Compound, Symmetry, System, Theory, Remark, Result, observed
YAgTe2, "P212121, no. 19", -, DFT-HSE06, without LO-TO splitting, top optical phonon 186 cm-1, -
In2Al2As3N, "Amm2, no. 38", -, DFT (LDA), -, theoretical band gap 0.00 eV, -
MgPd5Se, "P4/mmm, no. 123", -, DFT-r2SCAN, -, volume 16.0 Å³/atom, -
AgCuCdGeS4, I-4, -, PET-MAD-S 1.6+D3(BJ) (machine-learned potential), -, volume 20.9 Å³/atom, -
Lu3NbO7, "Cmcm, no. 63", on the lattice of La3NbO7, B3LYP, -, theoretical band gap 4.44 eV, "unstrained Lu3NbO7 (alloy, Fm-3m): band gap = 3.8 eV (absorption edge in optical transmission)"
Cu2HgSiS4, "Pmn21, no. 31", -, PET-OMAD-S (machine-learned potential), -, volume 18.8 Å³/atom, -
Rb2K2Ag2AsP, "Pm, no. 6", -, DFT-r2SCAN, -, highest zone-centre vibration of the computed cell 287.4 cm⁻¹; energy of mixing from RbKAgP and RbKAgAs in the P21/m structure 0.583 meV/atom, -
Lu3Al, "Pm-3m, no. 221", on the lattice of La3Al, DFT-r2SCAN, -, density of states within about 0.2 eV of the Fermi level 1.042 states/eV per atom; mean Fermi velocity 3.728 10⁵ m/s, -
Bi6WO12, "R-3, no. 148", -, DFT-PBEsol, -, hole mass (harmonic mean over directions) 1.059 m_e; shear modulus (Hill average) 32.36 GPa; Young's modulus (Hill average) 86.73 GPa; elastic constant C11 129.2 GPa; elastic constant C12 66.36 GPa, -
NbVRh4Sn2, "Cmmm, no. 65", -, DFT-HSE06, not the ground state, bulk modulus 210 GPa, -
Ta3W2Ru, "Cmm2, no. 35", -, DFT-HSE06, -, volume 16.4 Å³/atom, -
BeZn2SSe2, "Imm2, no. 44", -, DFT-r2SCAN, -, lattice constant a 3.796 Å; lattice constant b 3.817 Å; lattice constant c 16.37 Å; density 4.619 g/cm³; mean distance to the nearest neighbour 2.306 Å; mean distance from Se to its 4 nearest neighbours 2.383 Å, -
beta-MoSi2, P6222, -, DFT (LDA), -, lowest optical phonon at the zone centre (negative if imaginary) 199.6 cm⁻¹, -
Cd4MgZnSe5Te, "Cm, no. 8", "-3% biaxial strain in the (001) plane, other dimensions held", DFT-PBEsol, without LO-TO splitting, top optical phonon 324 cm-1, -
LuTiAl6, "P-6m2, no. 187", -, DFT-PBEsol, -, bulk modulus 95 GPa, -
FeB4, "Immm, no. 71", -, DFT-r2SCAN, -, volume 7.2 Å³/atom, FeB4 (Pnnm): volume = 7.28 Å³/atom (diffraction)
Sb2Se2Te, "R-3m, no. 166", "-3% uniaxial strain along [0001], other dimensions held", r2SCAN+D3(BJ), -, theoretical band gap 0.29 eV, -
MgCdGe2Bi3As, "P1, no. 1", -, DFT-HSE06, doubtful: it includes the strain energy of another functional's geometry, energy of formation 0.01 eV/atom, -
Sc4Se3STe2, "C2, no. 5", -2% biaxial strain in the (010) plane, DFT-HSE06, -, "theoretical smallest direct gap 1.968 eV; energy relative to the unstrained cell 8.701 meV/atom; mean in-plane stress, positive in tension -2.706 GPa", -
chalcopyrite ZnGeAs2, -, -, TM, -, energy of formation -0.10 eV/atom, formation enthalpy = -73.2 kJ/mol
Cd6BeS7, "R3m, no. 160", -, DFT-r2SCAN, -, elastic Debye temperature 191.2 K, -
CuSc4C2S, "P-6m2, no. 187", -, DFT-PBEsol, -, energy of formation -0.85 eV/atom, -
HfZrCSe, "R3m, no. 160", -, SevenNet-0 (machine-learned potential), -, energy of formation -1.20 eV/atom, -
Pt2CoAl3, "P4/mmm, no. 123", +1.5% uniaxial strain along [110], vdW-DF3-opt1, -, volume 13.4 Å³/atom, -